Simulation summary

Crystal; Symmetry; Case; Theory; Remark; Volume [Å³ per atom]; lab value
W4CuAgGa2; Pm; (001) plane strained biaxially by -1.5%; DFT (r2SCAN); -; 15.2; -
Ta3W3Ti2; Immm; pressure: 8 GPa; hybrid DFT (HSE06); -; 16.3; -
Mo3CrAl2C2; P3m1; -; SevenNet-0 (machine-learned potential); -; 12.8; -
NbCo2Al5; I4/mmm; -; PET-OMat-S (machine-learned potential); -; 13.9; -
CrAl3; I4/mmm; -; DFT-PBEsol; not the ground state; 14.3; -
Rh6NiCu; C2/m; -; DFT (r2SCAN); -; 13.2; -
NbIr; Pmma; -; rVV10; -; 16.7; NbIr (P4/mmm): volume = 15.66 Å³/atom (diffraction)
F; Pbca; -; DFT (LDA); -; 12.0; -
Nb3TiC2Sn2; P3m1; -; OFR2; -; 15.5; -
K2SrZn2Se3S; P1; P1 ordering, 44% unlike pairs; DFT-PBEsol; doubtful: it relaxed to a cell whose proportions differ from the given one's by over 8%; 27.0; -
GdMnRuGe2; I-4m2; -; PET-OMat-S (machine-learned potential); -; 17.6; -
In2B2As3Sb; Fmm2; at 0.5 GPa; OFR2; -; 21.3; -
Cs3MoO8; I-42m; -; DFT (r2SCAN); -; 19.0; -
CaMg2S3; C2/m; -; DFT-PBEsol; -; 19.0; -
Rb2Sc2Bi2S; I4/mmm; -; DFT (r2SCAN); -; 33.4; -
PdIn; Pm-3m; -; DFT (r2SCAN); -; 17.5; -
ErCuO3; R-3c; -; DFT (r2SCAN); not the ground state; 10.5; -
Ba9Ge4O; I4/m; +0.5% [001] uniaxial strain; SevenNet-0 (machine-learned potential); -; 37.1; -
Ta2MoGe2Si4; C222; -; DFT-PBEsol; -; 14.5; -
RbYCl2Br2; R3m; -; DFT (r2SCAN); -; 32.2; -
ZrCo6P4; P-6m2; (10-10) plane strained biaxially by +2.4%; PET-OMat-S (machine-learned potential); -; 11.8; -
Be2SnPbAs4; I-4; pressure: 3 GPa; DFT (r2SCAN); -; 21.9; -
L12 Ni3Sn; -; -; DFT (LDA); -; 12.0; volume = 13.03 Å³/atom (diffraction)
rock-salt YSe; Fm-3m; -; SOGGA; -; 22.8; volume = 23.19 Å³/atom (diffraction)
IrHgS4; P2/m; -; PET-MAD-S 1.6 (machine-learned potential); -; 19.8; -
CdCr2VO6; R3; +1% [11-20] uniaxial strain; DFT-PBEsol; -; 10.3; -
C4H16Cl4FeN2; P21/c; pressure: 1 GPa; rVV10; -; 10.4; C4H16Cl4FeN2 (P21/c) at ambient pressure: volume = 11.92 Å³/atom (173 K, diffraction)
KCN5O2; Cc; -; hybrid DFT (HSE06); -; 14.7; -
Cd6TiO8; Fm-3m; at 6 GPa; DFT (r2SCAN); -; 13.0; -
Mn2Ag5Ga; Pbam; -; DFT (r2SCAN); not the ground state; 16.8; -
P3Cl14Br; I4/m; -2% [110] uniaxial strain; hybrid DFT (HSE06); -; 28.4; -
Sn2BiSbSe2S3; Cm; -; SG4; -; 26.0; -